{"formula": "Tl4C2TeS", "sg": "R3m", "xc": "GGA-PBEsol", "density [g/cm³]": 8.448, "mean distance to the nearest neighbour [Å]": 2.394, "lattice constant a [Å]": 4.007, "lattice constant c [Å]": 84.90, "mean distance from S to its 4 nearest neighbours [Å]": 2.687}
{"formula": "rhombohedral CsKZnS2O6", "sg": "R3m", "xc": "GGA-PBEsol", "density [g/cm³]": 3.936, "mean distance to the nearest neighbour [Å]": 1.856, "lattice constant a [Å]": 5.358, "lattice constant c [Å]": 20.24, "mean distance from Cs to its 16 nearest neighbours [Å]": 3.291, "mean distance from K to its 16 nearest neighbours [Å]": 3.235}
{"formula": "trigonal In9Ga3Se9TeS2", "sg": "P31m", "xc": "PBE+D3(BJ)", "density [g/cm³]": 5.288, "mean distance to the nearest neighbour [Å]": 2.602, "lattice constant a [Å]": 6.857, "lattice constant c [Å]": 16.54, "mean distance from S to its 3 nearest neighbours [Å]": 2.533, "mean distance from Te to its 3 nearest neighbours [Å]": 2.817}
{"formula": "monoclinic HfSi3O8", "sg": "C2", "xc": "GGA-PBEsol", "density [g/cm³]": 3.017, "mean distance to the nearest neighbour [Å]": 1.646, "mean distance from Hf to its 4 nearest neighbours [Å]": 1.935}
{"formula": "beta-zinc pyrovanadate", "xc": "GGA-PBEsol", "density [g/cm³]": 4.326, "mean distance to the nearest neighbour [Å]": 1.770, "lattice constant a [Å]": 6.425, "lattice constant b [Å]": 8.508, "lattice constant c [Å]": 4.988, "β of the conventional cell [°]": 104.0}
{"formula": "monoclinic Pt6GeSi5", "sg": "Pm", "xc": "GGA-PBE", "density [g/cm³]": 12.68, "mean distance to the nearest neighbour [Å]": 2.457, "lattice constant a [Å]": 6.091, "lattice constant b [Å]": 3.483, "lattice constant c [Å]": 8.544, "β of the conventional cell [°]": 91.25}
{"formula": "SiGeS2Se2", "sg": "P1", "xc": "LDA", "density [g/cm³]": 3.851, "mean distance to the nearest neighbour [Å]": 2.194, "lattice constant a [Å]": 5.991, "lattice constant b [Å]": 6.011, "lattice constant c [Å]": 7.817, "mean distance from Ge to its 4 nearest neighbours [Å]": 2.298}
{"formula": "tetragonal chromium niobate", "sg": "I41md", "xc": "GGA-PBEsol", "density [g/cm³]": 5.412, "mean distance to the nearest neighbour [Å]": 1.927, "lattice constant a [Å]": 6.571, "lattice constant c [Å]": 5.939, "mean distance from Nb to its 6 nearest neighbours [Å]": 1.988}
{"formula": "Tl3GaAl4", "sg": "R-3m", "xc": "GGA-PBEsol", "density [g/cm³]": 7.609, "mean distance to the nearest neighbour [Å]": 3.108, "lattice constant a [Å]": 6.283, "lattice constant c [Å]": 15.14, "mean distance from Ga to its 12 nearest neighbours [Å]": 3.125, "mean distance from Tl to its 12 nearest neighbours [Å]": 3.125}
{"formula": "cubic Al3GaSb4", "sg": "P-43m", "xc": "GGA-PBEsol", "density [g/cm³]": 4.540, "mean distance to the nearest neighbour [Å]": 2.661, "lattice constant a [Å]": 6.155, "mean distance from Ga to its 4 nearest neighbours [Å]": 2.657, "mean distance from Al to its 4 nearest neighbours [Å]": 2.668}
{"formula": "orthorhombic FeScInS4", "sg": "Imma", "xc": "GGA-PBE", "density [g/cm³]": 3.847, "mean distance to the nearest neighbour [Å]": 2.413, "lattice constant a [Å]": 7.423, "lattice constant b [Å]": 7.515, "lattice constant c [Å]": 10.64, "mean distance from In to its 6 nearest neighbours [Å]": 2.652}
{"formula": "Sc2NbVAl4Sb4", "sg": "C222", "xc": "GGA-PBEsol", "density [g/cm³]": 6.047, "mean distance to the nearest neighbour [Å]": 2.777, "lattice constant a [Å]": 9.114, "lattice constant b [Å]": 9.384, "lattice constant c [Å]": 5.322, "mean distance from V to its 14 nearest neighbours [Å]": 3.109}
{"formula": "BiGaO3", "sg": "R32", "xc": "GGA-PBEsol", "density [g/cm³]": 8.432, "mean distance to the nearest neighbour [Å]": 2.077, "lattice constant a [Å]": 5.564, "lattice constant c [Å]": 14.40, "mean distance from Ga to its 6 nearest neighbours [Å]": 2.050}
{"formula": "monoclinic SrC2N2S2", "sg": "C2/c", "xc": "GGA-PBEsol", "density [g/cm³]": 2.603, "mean distance to the nearest neighbour [Å]": 1.519, "lattice constant a [Å]": 9.954, "lattice constant b [Å]": 6.521, "lattice constant c [Å]": 8.011, "β of the conventional cell [°]": 90.55, "experiment": "a = 9.855, b = 6.629, c = 8.196 Å (diffraction, on the paper's own axes)"}
{"formula": "monoclinic Al2TaNbO8", "sg": "Cm", "xc": "GGA-PBEsol", "density [g/cm³]": 5.306, "mean distance to the nearest neighbour [Å]": 1.837, "lattice constant a [Å]": 15.97, "lattice constant b [Å]": 3.612, "lattice constant c [Å]": 4.945, "β of the conventional cell [°]": 90.03}
{"formula": "orthorhombic RuOs3", "sg": "Imm2", "xc": "GGA-PBE", "density [g/cm³]": 19.71, "mean distance to the nearest neighbour [Å]": 2.678, "lattice constant a [Å]": 2.746, "lattice constant b [Å]": 8.665, "lattice constant c [Å]": 4.757, "mean distance from Os to its 12 nearest neighbours [Å]": 2.715}